Calculated properties

Formula  Space group  Case  Theory  Result  observed
InGa2Al3As6  P3m1, trigonal  +1.5% (0001) biaxial strain  PBEsol+D3(BJ)  volume 24 Å³ per atom  -
Hf2Zr2Se5Te3  Pm, monoclinic  -  rVV10  energy of formation -1.1 eV per atom  -
Mg4ZnCdS6  C2/m, monoclinic  -  PBEsol  energy of formation -1.2 eV per atom  -
NbRh3  Pm-3m  -  HSE06  density of states within about 0.2 eV of the Fermi level 0.359 states/eV per atom; mean Fermi velocity 6.914 10⁵ m/s  -
Ni3Sn-type Ti3In  -  -  PBEsol  resistivity from phonons at 300 K (in the basal plane) 99.46 μΩ cm; resistivity from phonons at 300 K (along c) 43.45 μΩ cm; electron-phonon coupling constant λ 0.300; electrons' mean free path at 300 K 3.932 nm  -
CoPt2Pd2  I4mm, tetragonal  -  PBEsol  transverse speed of sound in a polycrystal 2.408 km/s; elastic Debye temperature 333.5 K  -
SrZnO2  P3121, trigonal  -  MACE-MPA-0 (machine-learned potential)  lowest optical phonon at the zone centre (negative if imaginary) 41.35 cm⁻¹  -
PdAu2In  P4/mmm, tetragonal  -  MGGAC  density of states within about 0.2 eV of the Fermi level 0.379 states/eV per atom; mean Fermi velocity 7.982 10⁵ m/s  -
Zr3GeO8  P-43m, cubic  -  MACE-MPA-0 (machine-learned potential)  energy of formation -3.1 eV per atom  -
NiRh2Zn3  P4/mmm, tetragonal  -  r2SCAN  volume 13 Å³ per atom  -
Ca3SeC3  P-6m2, hexagonal  +2% (0001) biaxial strain  HSE06  lattice constant a 4.166 Å; lattice constant c 9.195 Å; density 2.826 g/cm³; mean distance to the nearest neighbour 2.148 Å; shortest distance from C to its first shell of neighbours 1.327 Å; longest distance from C to its first shell of neighbours 1.327 Å  -
ZrPtS3Te  P3m1, trigonal  (0001)-plane biaxial strain: +1%, cell clamped out of plane  rVV10  energy relative to the unstrained cell 2.132 meV/atom; mean in-plane stress, positive in tension 1.496 GPa  -
InAl4N5  Imm2, orthorhombic  -  PET-OMat-S (machine-learned potential)  lowest optical phonon at the zone centre (negative if imaginary) 126.7 cm⁻¹; mean lattice thermal conductivity at 300 K 64.93 W/(m K); mean lattice thermal conductivity at 300 K with a single isotope of each element 65.17 W/(m K)  -
Rb2YScS4  P2/m, monoclinic  -  SevenNet-0 (machine-learned potential)  volume 26 Å³ per atom  -
Pd2Tl3  P-3m1, trigonal  -  r2SCAN-L  density of states within about 0.2 eV of the Fermi level 0.328 states/eV per atom  -
Ba2As  I4/mmm, tetragonal  +3% (100) biaxial strain  r2SCAN  density of states within about 0.2 eV of the Fermi level 0.519 states/eV per atom; energy relative to the unstrained cell 14.24 meV/atom; mean in-plane stress, positive in tension 1.963 GPa  -
Ti3InAl2  P4/mmm, tetragonal  -  PBEsol  resistivity at 300 K 18 μΩ cm  -
CsKNa2Te2  P4mm, tetragonal  -  vdW-DF2  volume 40 Å³ per atom  -
ScGa2N3  Immm, orthorhombic  -  PBEsol  density 6.231 g/cm³; mean distance to the nearest neighbour 2.105 Å; lattice constant a 3.040 Å; lattice constant b 4.409 Å; lattice constant c 9.003 Å; mean distance from the Ga site to its 6 nearest neighbours 2.142 Å  -
rutile GeO2  -  -  Hartree-Fock  computed band gap 13.5 eV  band gap = 4.6 eV (rutile, single crystal, spectroscopic ellipsometry)
full-Heusler LiPd2Si  -  -  r2SCAN  density 7.997 g/cm³; mean distance to the nearest neighbour 2.557 Å; lattice constant a 5.905 Å; mean distance from the Pd site to its 8 nearest neighbours 2.557 Å  a = 5.906 Å (Heusler L21, 300 K, powder XRD)
SrRhAs  P63/mmc, hexagonal  -  HSE12s  density of states within about 0.2 eV of the Fermi level 0.806 states/eV per atom  -
Cd2SnSiAs4  I-42m, tetragonal  uniaxially strained by +2.4% along [100]  HSE12s  energy relative to the unstrained cell 2.468 meV/atom; uniaxial stress, positive in tension 1.301 GPa  -
Li2ZnSc2Se4S  Cm, monoclinic  -  PET-OMat-S+D3(BJ) (machine-learned potential)  volume 24 Å³ per atom  -